PBEsol on HSE06 bands with spin–orbit coupling predicts that AlB2N3 (Imm2, #44) has a 300 K electron mobility averaged over x, y and z of 714.1 cm²/(V s) and a μ_h (300 K, directional average) of 170.0 cm²/(V s). PBEsol on HSE06 bands with spin–orbit coupling gives GaAlAsSb (Pmm2, #25) a 300 K electron mobility averaged over x, y and z of 2041 cm²/(V s), a 300 K electron mobility averaged within the strain plane of 1844 cm²/(V s), an out-of-plane electron mobility at 300 K under in-plane strain of 2435 cm²/(V s), a μ_h (300 K, directional average) of 663.8 cm²/(V s), a mean in-plane hole mobility at 300 K (plane of strain) of 748.0 cm²/(V s) and a mobility of holes along the normal to the strained plane at T = 300 K of 495.3 cm²/(V s). PBEsol on HSE06 bands with spin–orbit coupling predicts that ordered Ga0.5Al0.5N (P-4m2, #115) (+1.6% biaxial strain in the (001) plane) has a 300 K electron mobility averaged over x, y and z of 1242 cm²/(V s), a 300 K electron mobility averaged within the strain plane of 1239 cm²/(V s), an out-of-plane electron mobility at 300 K under in-plane strain of 1248 cm²/(V s) and a mobility of holes along the normal to the strained plane at T = 300 K of 51.32 cm²/(V s). In experiments on Ga0.5Al0.5N (alloy, P63mc), the electron mobility is 33.6 cm²/(V s) (film, doped, 1.4e+18 carriers per cm³, 295 K, Hall mobility, van der Pauw Hall effect). In experiments on Ga0.5Al0.5N (alloy, wurtzite, P63mc), the hole mobility is 2.7 cm²/(V s) (film, 2.2e+17 carriers per cm³, p-type, Mg-doped, on AlN/sapphire template). PBEsol on HSE06 bands with spin–orbit coupling gives BeZn3Se4 (P-43m, #215) a 300 K electron mobility averaged over x, y and z of 612.9 cm²/(V s) and a μ_h (300 K, directional average) of 60.96 cm²/(V s). PBEsol on HSE06 bands with spin–orbit coupling gives GaAl2P2As (P3m1) (+1.5% biaxial strain in the (0001) plane) a 300 K electron mobility averaged over x, y and z of 361.7 cm²/(V s), a 300 K electron mobility averaged within the strain plane of 396.5 cm²/(V s), an out-of-plane electron mobility at 300 K under in-plane strain of 292.2 cm²/(V s), a μ_h (300 K, directional average) of 170.9 cm²/(V s), a mean in-plane hole mobility at 300 K (plane of strain) of 131.4 cm²/(V s) and a mobility of holes along the normal to the strained plane at T = 300 K of 249.8 cm²/(V s). PBEsol on HSE06 bands with spin–orbit coupling predicts that half-Heusler ZrIrSb has a 300 K electron mobility averaged over x, y and z of 89.52 cm²/(V s) and a μ_h (300 K, directional average) of 180.9 cm²/(V s). PBEsol on HSE06 bands with spin–orbit coupling predicts that TeSe2 (C2, #5) has a 300 K electron mobility averaged over x, y and z of 604.0 cm²/(V s) and a μ_h (300 K, directional average) of 122.8 cm²/(V s). PBEsol on HSE06 bands with spin–orbit coupling predicts that SrAl2C2 (P-3m1, #164) has a 300 K electron mobility averaged over x, y and z of 180.5 cm²/(V s), an in-plane (basal) electron mobility at 300 K of 222.7 cm²/(V s), an electron mobility along the c axis at 300 K of 96.14 cm²/(V s), a μ_h (300 K, directional average) of 58.19 cm²/(V s), a hole mobility in the ab plane at 300 K of 70.08 cm²/(V s) and a hole mobility along the c axis at 300 K of 34.39 cm²/(V s). PBEsol on HSE06 bands with spin–orbit coupling predicts that B1 magnesium oxide (+0.75% uniaxial strain along [111]) has a 300 K electron mobility averaged over x, y and z of 312.4 cm²/(V s), a longitudinal electron mobility (parallel to stress, 300 K) of 312.3 cm²/(V s) and an average electron mobility perpendicular to the stress at 300 K of 312.4 cm²/(V s). In the lab, unstrained MgO (rocksalt, Fm-3m) shows an electron mobility of 10 cm²/(V s) (300 K, Hall mobility). PBEsol on HSE06 bands with spin–orbit coupling predicts that SrPbTe2 (R-3m, #166) has a 300 K electron mobility averaged over x, y and z of 158.8 cm²/(V s), an in-plane (basal) electron mobility at 300 K of 198.5 cm²/(V s), an electron mobility along the c axis at 300 K of 79.30 cm²/(V s), a μ_h (300 K, directional average) of 68.61 cm²/(V s), a hole mobility in the ab plane at 300 K of 80.34 cm²/(V s) and a hole mobility along the c axis at 300 K of 45.15 cm²/(V s). PBEsol on HSE06 bands with spin–orbit coupling predicts that LiTaIrGa (F-43m, #216) has a 300 K electron mobility averaged over x, y and z of 294.2 cm²/(V s) and a μ_h (300 K, directional average) of 430.1 cm²/(V s). PBEsol on HSE06 bands with spin–orbit coupling gives CaPbSe2 (R-3m, #166) a 300 K electron mobility averaged over x, y and z of 136.0 cm²/(V s), an in-plane (basal) electron mobility at 300 K of 157.3 cm²/(V s), an electron mobility along the c axis at 300 K of 93.49 cm²/(V s), a μ_h (300 K, directional average) of 101.6 cm²/(V s), a hole mobility in the ab plane at 300 K of 98.05 cm²/(V s) and a hole mobility along the c axis at 300 K of 108.8 cm²/(V s). PBEsol on HSE06 bands with spin–orbit coupling gives HfZrRh2As2 (R3m, #160) a 300 K electron mobility averaged over x, y and z of 86.37 cm²/(V s), an in-plane (basal) electron mobility at 300 K of 86.30 cm²/(V s), an electron mobility along the c axis at 300 K of 86.53 cm²/(V s), a μ_h (300 K, directional average) of 213.7 cm²/(V s), a hole mobility in the ab plane at 300 K of 208.7 cm²/(V s) and a hole mobility along the c axis at 300 K of 223.6 cm²/(V s). PBEsol on HSE06 bands with spin–orbit coupling gives zinc telluride (P6_422, #181) (-2.4% uniaxial strain along [1-100]) a 300 K electron mobility averaged over x, y and z of 570.0 cm²/(V s), a longitudinal electron mobility (parallel to stress, 300 K) of 472.2 cm²/(V s), an average electron mobility perpendicular to the stress at 300 K of 619.0 cm²/(V s), a μ_h (300 K, directional average) of 140.1 cm²/(V s), a μ_h along the stress axis at 300 K of 49.59 cm²/(V s) and a 300 K mobility of holes averaged over directions perpendicular to the stress of 185.3 cm²/(V s). As measured, unstrained ZnTe (F-43m) has a hole mobility of 100 cm²/(V s) (298 K). As measured, unstrained ZnTe (sphalerite, F-43m) has an electron mobility of 340 cm²/(V s) (298 K). PBEsol on HSE06 bands with spin–orbit coupling predicts that CaMgSe2 (R3m, #160) has a 300 K electron mobility averaged over x, y and z of 21.13 cm²/(V s), an in-plane (basal) electron mobility at 300 K of 25.95 cm²/(V s), an electron mobility along the c axis at 300 K of 11.51 cm²/(V s), a μ_h (300 K, directional average) of 27.71 cm²/(V s), a hole mobility in the ab plane at 300 K of 12.86 cm²/(V s) and a hole mobility along the c axis at 300 K of 57.39 cm²/(V s). PBEsol on HSE06 bands with spin–orbit coupling predicts that rock-salt magnesium selenide has a 300 K electron mobility averaged over x, y and z of 140.9 cm²/(V s), a 300 K electron mobility averaged within the strain plane of 140.9 cm²/(V s), an out-of-plane electron mobility at 300 K under in-plane strain of 140.9 cm²/(V s), a μ_h (300 K, directional average) of 22.71 cm²/(V s), a mean in-plane hole mobility at 300 K (plane of strain) of 22.71 cm²/(V s) and a mobility of holes along the normal to the strained plane at T = 300 K of 22.71 cm²/(V s). PBEsol on HSE06 bands with spin–orbit coupling gives MgCdS2 (P-4m2) a 300 K electron mobility averaged over x, y and z of 249.3 cm²/(V s), an in-plane (basal) electron mobility at 300 K of 252.3 cm²/(V s), an electron mobility along the c axis at 300 K of 243.2 cm²/(V s), a 300 K electron mobility averaged within the strain plane of 252.3 cm²/(V s), an out-of-plane electron mobility at 300 K under in-plane strain of 243.2 cm²/(V s) and a μ_h (300 K, directional average) of 19.12 cm²/(V s). PBEsol on HSE06 bands with spin–orbit coupling predicts that GeSi2 (I-4m2) (-2.4% uniaxial strain along [001]) (remark: doubtful) has a 300 K electron mobility averaged over x, y and z of 1910 cm²/(V s), a longitudinal electron mobility (parallel to stress, 300 K) of 394.1 cm²/(V s) and an average electron mobility perpendicular to the stress at 300 K of 2667 cm²/(V s). PBEsol on HSE06 bands with spin–orbit coupling gives KSnP (R3m, #160) a 300 K electron mobility averaged over x, y and z of 154.4 cm²/(V s), an in-plane (basal) electron mobility at 300 K of 186.6 cm²/(V s), an electron mobility along the c axis at 300 K of 89.99 cm²/(V s), a μ_h (300 K, directional average) of 36.94 cm²/(V s), a hole mobility in the ab plane at 300 K of 7.661 cm²/(V s) and a hole mobility along the c axis at 300 K of 95.50 cm²/(V s). PBEsol on HSE06 bands with spin–orbit coupling predicts that rock-salt zinc oxide (Fm-3m, #225) (+0.75% uniaxial strain along [001]) has a 300 K electron mobility averaged over x, y and z of 392.9 cm²/(V s), a longitudinal electron mobility (parallel to stress, 300 K) of 387.4 cm²/(V s) and an average electron mobility perpendicular to the stress at 300 K of 395.6 cm²/(V s). In the lab, unstrained ZnO (adamantine, P63mc) shows an electron mobility of 200 cm²/(V s) (300 K, Hall mobility). PBEsol on HSE06 bands with spin–orbit coupling gives ordered Mg0.5Zn0.5O (R-3m, #166) a 300 K electron mobility averaged over x, y and z of 219.7 cm²/(V s), an in-plane (basal) electron mobility at 300 K of 219.6 cm²/(V s), an electron mobility along the c axis at 300 K of 219.9 cm²/(V s), a longitudinal electron mobility (parallel to stress, 300 K) of 219.9 cm²/(V s) and an average electron mobility perpendicular to the stress at 300 K of 219.6 cm²/(V s). PBEsol on HSE06 bands with spin–orbit coupling gives WSSe (P-3m1, #164) a 300 K electron mobility averaged over x, y and z of 204.3 cm²/(V s), an in-plane (basal) electron mobility at 300 K of 204.2 cm²/(V s), an electron mobility along the c axis at 300 K of 204.6 cm²/(V s), a 300 K electron mobility averaged within the strain plane of 204.2 cm²/(V s), an out-of-plane electron mobility at 300 K under in-plane strain of 204.6 cm²/(V s) and a μ_h (300 K, directional average) of 323.7 cm²/(V s). PBEsol on HSE06 bands with spin–orbit coupling predicts that InAl2P3 (P3m1, #156) (+1% biaxial strain in the (0001) plane) has a 300 K electron mobility averaged over x, y and z of 301.9 cm²/(V s), a 300 K electron mobility averaged within the strain plane of 328.4 cm²/(V s), an out-of-plane electron mobility at 300 K under in-plane strain of 248.9 cm²/(V s), a μ_h (300 K, directional average) of 106.7 cm²/(V s), a mean in-plane hole mobility at 300 K (plane of strain) of 148.7 cm²/(V s) and a mobility of holes along the normal to the strained plane at T = 300 K of 22.77 cm²/(V s). PBEsol on HSE06 bands with spin–orbit coupling gives ordered ZnS0.5Se0.5 (P3m1, #156) (+1.5% uniaxial strain along [0001]) a 300 K electron mobility averaged over x, y and z of 474.5 cm²/(V s), a longitudinal electron mobility (parallel to stress, 300 K) of 508.2 cm²/(V s), an average electron mobility perpendicular to the stress at 300 K of 457.7 cm²/(V s), a μ_h (300 K, directional average) of 69.90 cm²/(V s), a μ_h along the stress axis at 300 K of 23.09 cm²/(V s) and a 300 K mobility of holes averaged over directions perpendicular to the stress of 93.31 cm²/(V s). PBEsol on HSE06 bands with spin–orbit coupling predicts that wurtzite AlP (P63mc) has a 300 K electron mobility averaged over x, y and z of 323.9 cm²/(V s), an in-plane (basal) electron mobility at 300 K of 420.7 cm²/(V s), an electron mobility along the c axis at 300 K of 130.5 cm²/(V s), a 300 K electron mobility averaged within the strain plane of 420.7 cm²/(V s), an out-of-plane electron mobility at 300 K under in-plane strain of 130.5 cm²/(V s) and a μ_h (300 K, directional average) of 105.9 cm²/(V s). Measurements on AlP (F-43m) find an electron mobility of 80 cm²/(V s) (295 K, Hall mobility). Measurements on AlP (zincblende, F-43m) find an electron mobility of 80 cm²/(V s) (300 K, high purity) and an electron mobility of 80 cm²/(V s) (300 K, high-purity). PBEsol on HSE06 bands with spin–orbit coupling gives CsRbZn2P2 (P-3m1, #164) a 300 K electron mobility averaged over x, y and z of 101.5 cm²/(V s), an in-plane (basal) electron mobility at 300 K of 118.3 cm²/(V s), an electron mobility along the c axis at 300 K of 67.71 cm²/(V s), a μ_h (300 K, directional average) of 44.82 cm²/(V s), a hole mobility in the ab plane at 300 K of 65.51 cm²/(V s) and a hole mobility along the c axis at 300 K of 3.457 cm²/(V s). PBEsol on HSE06 bands with spin–orbit coupling predicts that InSiCN (P3m1, #156) has a 300 K electron mobility averaged over x, y and z of 833.6 cm²/(V s), an in-plane (basal) electron mobility at 300 K of 679.0 cm²/(V s), an electron mobility along the c axis at 300 K of 1143 cm²/(V s), a μ_h (300 K, directional average) of 53.36 cm²/(V s), a hole mobility in the ab plane at 300 K of 57.16 cm²/(V s) and a hole mobility along the c axis at 300 K of 45.75 cm²/(V s). PBEsol on HSE06 bands with spin–orbit coupling gives Y2S2Se (Immm, #71) (+6.75% shear strain between [010] and [100]) a 300 K electron mobility averaged over x, y and z of 53.88 cm²/(V s) and a μ_h (300 K, directional average) of 49.60 cm²/(V s). PBEsol on HSE06 bands with spin–orbit coupling gives HfZrRh2Sb2 (R3m) a 300 K electron mobility averaged over x, y and z of 32.64 cm²/(V s), an in-plane (basal) electron mobility at 300 K of 33.00 cm²/(V s), an electron mobility along the c axis at 300 K of 31.93 cm²/(V s), a μ_h (300 K, directional average) of 146.3 cm²/(V s), a hole mobility in the ab plane at 300 K of 146.0 cm²/(V s) and a hole mobility along the c axis at 300 K of 146.9 cm²/(V s). PBEsol on HSE06 bands with spin–orbit coupling predicts that SiAsH (P3m1, #156) has a 300 K electron mobility averaged over x, y and z of 313.1 cm²/(V s), an in-plane (basal) electron mobility at 300 K of 408.5 cm²/(V s) and an electron mobility along the c axis at 300 K of 122.3 cm²/(V s). PBEsol on HSE06 bands with spin–orbit coupling gives InAlSb2 (P-4m2) a 300 K electron mobility averaged over x, y and z of 7066 cm²/(V s), an in-plane (basal) electron mobility at 300 K of 7026 cm²/(V s), an electron mobility along the c axis at 300 K of 7147 cm²/(V s), a 300 K electron mobility averaged within the strain plane of 7026 cm²/(V s), an out-of-plane electron mobility at 300 K under in-plane strain of 7147 cm²/(V s) and a μ_h (300 K, directional average) of 626.6 cm²/(V s). In experiments on In0.5Al0.5Sb (alloy, F-43m), the hole mobility is 80 cm²/(V s) (298 K, p-type). PBEsol on HSE06 bands with spin–orbit coupling predicts that nitrogen (Immm, #71) (at 4.5 GPa) has a 300 K electron mobility averaged over x, y and z of 60.16 cm²/(V s).